AlGaTe$_{2}$ (#8) by rVV10 → harmonic average of the effective mass of holes over crystal directions 0.169 m₀
CClN (I4mm), at 1.5 GPa by vdW-DF3-opt2 → volume per atom 19.6 Å3/atom; vs experimental value: CClN (Pmmn) at ambient pressure: volume 21.63 Å³/atom (diffraction)
SrBa$_{2}$PbTe$_{4}$ (#10) by DFT-HSE06 → E$_{form}$ -1.61 eV per atom
antiperovskite Sr$_{3}$SnO by DFT-HSE06 → calculated min. direct gap 0.224 eV
CoPt$_{3}$ (#123) by DFT-PBEsol → DOS near E$_{F}$ (about ±0.2 eV) 1.145 states/eV per atom, mean carrier speed at the Fermi energy 3.786 10⁵ m/s, spin polarization around the Fermi energy -16.96 %, G$_{H}$ 102.7 GPa, Young's modulus E in the Hill approximation 273.3 GPa, elastic tensor component C$_{11}$ 469.3 GPa
Ba$_{2}$TaNbO$_{6}$ (#123) by DFT-PBEsol → volume per atom 13.5 Å3/atom
Ir$_{2}$Pt$_{3}$Cu$_{2}$ (#160) by DFT-PBEsol (remark: doubtful) → DOS near E$_{F}$ (about ±0.2 eV) 1.102 states/eV per atom
HfZrTi$_{2}$Cu$_{4}$Si$_{8}$ (#107) by DFT-r2SCAN → unit-cell edge length a 5.127 Å, lattice parameter c 17.55 Å, ρ$_{calc}$ 6.076 g/cm3, nearest-neighbor distance averaged over all atoms 2.504 Å, shortest Ti–neighbor distance in the first coordination shell 2.644 Å, longest Ti–X distance (X = first-shell neighbor) 2.874 Å